Calculations on rhombohedral ZnAlPS (R3m) with mBJ yield a hole mass (harmonic mean over directions) of 0.472 m_e. Calculations on Na2SiS3 (Cmc21) with MACE-MPA-0 (machine-learned potential) yield a lowest optical phonon at the zone centre (negative if imaginary) of 65.13 cm⁻¹. Calculations on YTi2N3 (I4/mmm) (at 4.5 GPa) with DFT-PBEsol yield a lowest optical phonon at the zone centre (negative if imaginary) of 196.4 cm⁻¹. With DFT-r2SCAN, we obtain for cubic LaPt4Pd (F-43m) a density of states within about 0.2 eV of the Fermi level of 0.501 states/eV per atom, a Drude plasma energy (mean over directions) of 3.844 eV and a resistivity times mean free path, ρλ (mean over directions) of 18.86 10⁻¹⁶ Ω m². With PBEsol+D3(BJ), we obtain for orthorhombic CdSnPAs (I212121) (remark: doubtful: the gap is so narrow that the bands may be crossed or inverted) a theoretical smallest direct gap of 0.084 eV. Calculations on rhombohedral Cs2AgI (R3m) with MACE-MPA-0 (machine-learned potential) yield a bulk modulus of 7 GPa. Calculations on NaCl-type cadmium selenide (-1% biaxial strain in the (001) plane) with DFT-PBEsol (remark: doubtful) yield a resistivity times mean free path, ρλ (along c) of 118.4 10⁻¹⁶ Ω m². Calculations on tetragonal Ti4NbCo5 (P4/mmm) (at 4.5 GPa) with DFT (LDA) yield a net magnetic moment of 0.00 μB per atom. With PET-MAD-S 1.6 (machine-learned potential), we obtain for monoclinic indium niobate (P2/c) (+3% shear strain between [100] and [010]) (remark: without LO-TO splitting) a highest zone-center phonon frequency of 782 cm⁻¹. Experimentally, unstrained InNbO4 (P2/c) has a highest zone-centre phonon of 817 cm⁻¹ (powder, Raman spectroscopy). Calculations on hcp Al (P63/mmc) (+1.2% shear strain between [1-100] and [0001]) with DFT-HSE06 yield a theoretical band gap of 0.00 eV. Experimentally, unstrained Al (phase not stated) has a band gap of 0 eV (a metal, no gap). With HISS, we obtain for MgCdSc8Zr2 (I4/mmm) (+0.8% biaxial strain in the (110) plane) a volume of 24.5 Å³ per atom. With DFT-r2SCAN, we obtain for trigonal PbInFeF6 (P3m1) (remark: without LO-TO splitting) a highest zone-center phonon frequency of 511 cm⁻¹. With DFT-r2SCAN, we obtain for rhombohedral PbOsF6 (R-3) a volume of 16.1 Å³ per atom. Calculations on tetragonal Zr3Pd4As4 (I-42m) with DFT-HSE06 yield a volume of 20.1 Å³ per atom. Calculations on orthorhombic BaCaIr2Ge6 (Amm2) (at 9 GPa) with DFT-r2SCAN yield a volume of 18.8 Å³ per atom. With sX-LDA, we obtain for T2-MgAl2C2 (P-3m1) a volume of 10.9 Å³ per atom. Experiment gives MgAl2C2 (P-3m1) a volume of 11.49 Å³/atom (298 K, diffraction). With r2SCANh, we obtain for tetragonal NaZnP (P4/nmm) a theoretical band gap of 1.83 eV. With DFT-r2SCAN, we obtain for cubic IrCoAl2 (Fm-3m) (on the lattice of IrRhAl2) a mean distance to the nearest neighbour of 2.586 Å and a mean distance from the Co site to its 8 nearest neighbours of 2.586 Å. With rev-vdW-DF2, we obtain for Rb2SrSnTe4 (I-42m) (remark: without LO-TO splitting) a highest zone-center phonon frequency of 163 cm⁻¹. With MS2, we obtain for cubic ZrPd2Cd (Fm-3m) a density of states within about 0.2 eV of the Fermi level of 0.611 states/eV per atom and a mean Fermi velocity of 5.169 10⁵ m/s. With DFT-PBEsol, we obtain for tetragonal Be2AgGaSe4 (I-42m) a formation energy of -0.55 eV per atom. With DFT-HSE06, we obtain for rhombohedral BaCuGe2 (R-3m) (remark: doubtful: the average over energy may be far from the value at the Fermi level itself, and can even change the other way) a density of states within about 0.2 eV of the Fermi level of 0.287 states/eV per atom. With DD-r2SCANH, we obtain for rhombohedral InGa3P2As2 (R3m) (+1.12% shear strain between [0001] and [1-100]) a theoretical band gap of 1.06 eV. With MACE-MPA-0+D3(BJ) (machine-learned potential), we obtain for monoclinic BeHgZn3S3Te2 (Cm) a formation energy of -0.51 eV per atom. With DFT-PBEsol, we obtain for rhombohedral cesium hexafluoroiodate(V) (R-3) (remark: doubtful: two programs disagree under PBEsol) a lowest optical phonon at the zone centre (negative if imaginary) of 31.78 cm⁻¹. Calculations on Ca3Cu2Zn2P4 (P-3m1) (-1.5% uniaxial strain along [0001]) with r2SCAN+rVV10 yield an energy relative to the unstrained cell of 1.439 meV/atom and a uniaxial stress, positive in tension of -1.673 GPa. With LDA+SOC, we obtain for hexagonal NbPdGe (P63/mmc) a theoretical band gap of 0.00 eV. With OFR2, we obtain for CaLaPdZn (Amm2) a theoretical band gap of 0.00 eV. With DFT (LDA), we obtain for monoclinic barium tungstate (P21/m) a formation energy of -2.89 eV per atom. Experimentally, BaWO4 (I41/a) has a formation enthalpy of -402 kcal/mol, or -2.91 eV/atom (298 K). Calculations on CaPbSeO6 (P312) with DFT-HSE06 yield a mean electron effective mass of 0.41 electron masses. Calculations on tetragonal Sr2MoWO8 (I-4) with PET-OMat-S (machine-learned potential) yield a volume of 15.2 Å³ per atom. Calculations on trigonal Na2ThP2 (P-3m1) with LDA+SOC yield a formation energy of -0.84 eV per atom.